According to MS-B86bl, hexagonal titanium phosphide (Ti2P) (P-62m) has a theoretical electronic band gap of 0.0 eV.
At the HSE06 level, tetragonal intermetallic Cs2BaSrBi2 (P-4m2) shows a mass density of 4.718 g/cm^3, an average nearest-neighbor distance of 3.616 angstrom, an average distance between Sr and its 4 nearest neighbours of 3.479 angstrom and an average distance between Ba and its 4 nearest neighbours of 3.479 angstrom.
At the r2SCAN level, tetragonal intermetallic TiAu (P4/mmm) shows a mean atomic volume of 17 Å³/atom. As measured, TiAu (Pm-3m) has a volume of 17.23 Å³/atom (diffraction).
At the PBEsol level, tetragonal gold copper indium telluride (AuCuIn2Te4) (I-42m) shows a formation energy from the elements of -0.2 eV atom⁻¹.
At the PET-OMat-S (machine-learned potential) level, full-Heusler CrCo2Al (+2% (001) biaxial strain) (remark: without LO-TO splitting) shows an ω_max(Γ) of 349 1/cm.
According to r2SCAN+SOC, cubic intermetallic VFe3 (Pm-3m) (+1% strain applied along the [111] axis) (remark: doubtful) has an average DOS within approximately ±0.2 eV of the Fermi level of 0.799 states/eV per atom, a largest single-site spin moment (m_max) of 2.362 μB and a maximum on-site orbital magnetic moment (absolute value) of 0.062 μB.
At the PET-MAD-S 1.6 (machine-learned potential) level, orthorhombic intermetallic FeRu3Ga12 (Amm2) (+1.2% (001) biaxial strain) shows a mean atomic volume of 17 Å³/atom.
According to PET-OMat-S (machine-learned potential), tetragonal intermetallic ScW (P4/nmm) has a lowest zone-centre optic mode frequency (negative when imaginary) of 113.7 1/cm.
According to vdW-DF-cx, tetragonal Ge2C (I-4m2) has a mean atomic volume of 16 Å³/atom.
At the PBEsol level, CsRb2GaF6 (P-1) shows a CBM effective mass of 0.48 mₑ.
At the r2SCAN+SOC level, orthorhombic intermetallic Nb4AgPd (Cmmm) shows an average DOS within approximately ±0.4 eV of the Fermi level of 0.652 states/eV per atom and a mixing energy relative to Nb2Pd and Nb2Ag in the Fmmm structure of -2.228 meV per atom.
According to PBEsol, trigonal intermetallic TiNbNi2Zn2 (P-3m1) (-2% strain applied along the [1-100] axis) has a theoretical electronic band gap of 0.0 eV.
At the HSE06 level, tetragonal tin lead silicide (Sn2PbSi) (I-42d) (+2% strain applied along the [110] axis) shows a strain-induced change in total energy of 2.909 meV per atom and a σ_uniaxial (tensile > 0) of 1.411 GPa.
According to HSE06, monoclinic lanthanum gold sulfide (LaAuS2) (P21/m) (+2.4% strain applied along the [100] axis) has a theoretical electronic band gap of 2.3 eV.
At the TPSS level, Ru2W2CN (I-4m2) (remark: doubtful: it includes the strain energy of another functional's geometry) shows a formation energy from the elements of 0.2 eV atom⁻¹.
According to PBEsol, tetragonal intermetallic TiAu3 (I4/mmm) has a bulk resistivity × MFP, basal plane of 9.987 10⁻¹⁶ Ω m² and a ρ × λ parallel to the c axis of 14.01 10⁻¹⁶ Ω m².